Simulation summary

crystal & space group & method & volume [Å³/atom] & experiment \\
\hline
CuVBr4 & P-42c & DFT-r2SCAN & 32.2 & - \\
MgAu(CN)3 & C2/m & DFT-r2SCAN & 16.3 & - \\
Ba2CaBiO6 & Fm-3m & DFT-r2SCAN & 16.2 & - \\
Li2MgSiS4 & Pmn21 & DFT-PBE & 20.5 & - \\
lead zinc tungstate & Pmn21 & DFT-r2SCAN & 13.9 & - \\
rhenium(VI) oxide & P-31c & DFT-PBE & 12.1 & ReO3 (Pm-3m): volume 13.02 Å³/atom (diffraction) \\
YBiTe3 & P21/m & r2SCAN+rVV10 & 35.2 & - \\
Bi2MoO6 & I-42m & DFT-r2SCAN & 15.7 & Bi2MoO6 (Pca21): volume 13.64 Å³/atom (diffraction) \\
Rh2Pt6B & Fm-3m & DFT-r2SCAN & 14.4 & - \\
orthorhombic perovskite calcium hafnium sulfide & - & DFT-r2SCAN & 21.9 & - \\
MgS2O7 & P-1 & DFT-PBE & 14.1 & - \\
CaMg2AlN3 & P63/mmc & DFT-r2SCAN & 12.2 & - \\
SrNi2O4Br & P21/m & DFT-r2SCAN & 16.0 & - \\
Mn5F12 & C2/m & DFT-r2SCAN & 13.1 & - \\
Sc3Sn & Pm-3m & DFT-PBE & 23.1 & - \\
KReN2 & R-3m & r2SCAN+rVV10 & 11.9 & - \\